{"compound": "Zn3SeTe2", "space_group": "C222", "method": "TPSS", "calculated E_gap [eV]": 0.5}
{"compound": "CoPd5Br2", "system": "freestanding sheet", "method": "PET-OMat-S (machine-learned potential)", "E_f [eV per atom]": -0.1}
{"compound": "Ba2InSbSe5", "space_group": "Cmc21", "expt.": "a = 4.305, b = 18.968, c = 13.034 Å (153 K, diffraction, on the paper's own axes); Ba2InSbSe5 (orthorhombic): density 5.65 g/cm³ (153 K, calculated from X-ray cell)", "method": "LDA", "a-axis length [Å]": 4.258, "b-axis lattice constant [Å]": 18.75, "cell parameter along the c axis [Å]": 12.88, "ρ_calc [g/cc]": 5.852, "average nearest-neighbor distance ⟨d_NN⟩ [Å]": 2.761, "shortest Ba–X distance (X in the first shell) [Å]": 3.208}
{"compound": "Mo6PtAl", "space_group": "Pm-3", "system": "-2% uniaxial strain along [001]", "method": "GGA-PBEsol", "calculated E_gap [eV]": 0.0}